C11: calculated and measured

### rock-salt EuS (Fm-3m)
| source | value | notes |
|---|---|---|
| expt. | 130 GPa | ultrasonic velocity |
| expt. | 131 GPa | cubic, 77 K |
| PBE | 134 GPa | calculated |
| LDA | 186 GPa | calculated |
| r2SCAN | 141 GPa | calculated |
| PBEsol | 164 GPa | calculated |
| PBE0 | 122 GPa | calculated |

### SrFCl (P4/nmm)
| source | value | notes |
|---|---|---|
| expt. | 93.8 GPa | ultrasonic and Brillouin scattering |
| revPBE+D3(BJ) | 80.4 GPa | calculated |
| SevenNet-l3i5 (machine-learned potential) | 83.98 GPa | calculated |
| LDA | 106.3 GPa | calculated |

### rock-salt FeO
| source | value | notes |
|---|---|---|
| expt. | 217 GPa | wüstite, single crystal |
| r2SCAN+U | 313 GPa | calculated |
| PBEsol | 316 GPa | calculated |
| LDA | 291 GPa | calculated |
| PET-OMat-S (machine-learned potential) | 121.1 GPa | calculated |

### RbNiCl3 (P63/mmc)
| source | value | notes |
|---|---|---|
| expt. | 37.1 GPa | 295 K, Brillouin scattering |
| r2SCAN+U | 36.7 GPa | calculated |
| r2SCAN+rVV10 | 45.53 GPa | calculated |
| PBE | 27.13 GPa | calculated |
| PET-OMat-S (machine-learned potential) | 29.31 GPa | calculated |

### L12 Cu3Au (Pm-3m)
| source | value | notes |
|---|---|---|
| expt. | 187 GPa | L1_2, single crystal, 298 K |
| expt. | 190.7 GPa | fcc, single crystal, ordered |
| HSE06 | 164 GPa | calculated |
| LDA | 227.1 GPa | calculated |
| PBEsol | 214.7 GPa | calculated |
| rVV10 | 169 GPa | calculated |
| r2SCAN | 201.2 GPa | calculated |

### K (Im-3m)
| source | value | notes |
|---|---|---|
| expt. | 3.7 GPa | 300 K |
| HSE06 | 4 GPa | calculated |
| PBEsol | 4.21 GPa | calculated |
| r2SCAN+rVV10 | 4.2 GPa | calculated |
| SevenNet-0 (machine-learned potential) | 2.3 GPa | calculated |
| PBE+D4 | 7.2 GPa | calculated |

### Mg2GeO4 (Fd-3m)
| source | value | notes |
|---|---|---|
| expt. | 300 GPa | spinel, single crystal, 298 K |
| SevenNet-0 (machine-learned potential) | 254.9 GPa | calculated |
| rigid-ion Morse (force field) | 257.1 GPa | calculated |
| PBEsol | 281.1 GPa | calculated |
| HSE06 | 298.9 GPa | calculated |
| r2SCAN | 302.2 GPa | calculated |

### 4H-SiC (P63mc)
| source | value | notes |
|---|---|---|
| expt. | 502 GPa | hexagonal (4H, 6H), single crystal, one value given for both 4H and 6H |
| expt. | 507 GPa | 4H, single crystal, Brillouin scattering |
| PBEsol | 496.9 GPa | calculated |
| LDA | 512.1 GPa | calculated |
| HSE06 | 531.3 GPa | calculated |
| r2SCAN | 527 GPa | calculated |
| PET-OMat-S (machine-learned potential) | 484 GPa | calculated |

### cubic BAs
| source | value | notes |
|---|---|---|
| expt. | 285 GPa | zinc blende, single crystal, surface acoustic waves and picosecond ultrasonics |
| LDA | 288.9 GPa | calculated |
| HSE06 | 296 GPa | calculated |
| PBE0 | 297 GPa | calculated |
| PBE | 266.6 GPa | calculated |
| PBEsol | 277 GPa | calculated |

### zinc-blende AlSb
| source | value | notes |
|---|---|---|
| expt. | 87.69 GPa | zinc blende, 300 K |
| expt. | 89.4 GPa | ZnS type, single crystal, adiabatic |
| expt. | 88.34 GPa | zinc blende, 296 K, ultrasound |
| expt. | 87.7 GPa | single crystal, 300 K |
| HSE06 | 87.1 GPa | calculated |
| PET-OMAD-S+D3(BJ) (machine-learned potential) | 83.28 GPa | calculated |
| PBE | 76.7 GPa | calculated |
| PBEsol | 80.7 GPa | calculated |
| LDA | 84.41 GPa | calculated |

### CaWO4 (I41/a)
| source | value | notes |
|---|---|---|
| expt. | 150.6 GPa | 4.2 K, ultrasound velocities |
| expt. | 141 GPa | scheelite, single crystal, 298 K |
| r2SCAN | 152.3 GPa | calculated |
| PBEsol | 142.8 GPa | calculated |
| PBE | 129 GPa | calculated |
| PBE0 | 142 GPa | calculated |
| LDA | 163.7 GPa | calculated |

### perovskite KMgF3
| source | value | notes |
|---|---|---|
| expt. | 138 GPa | - |
| LDA | 172.3 GPa | calculated |
| r2SCAN | 154.2 GPa | calculated |
| BEEF-vdW | 115 GPa | calculated |
| PBE | 122.5 GPa | calculated |
| PBEsol | 140.5 GPa | calculated |